DFT results

delta-YH2 (space group Fm-3m) by optB88-vdW -> volume 11.5 Å³/atom; vs measured: volume 12.02 Å³/atom (diffraction)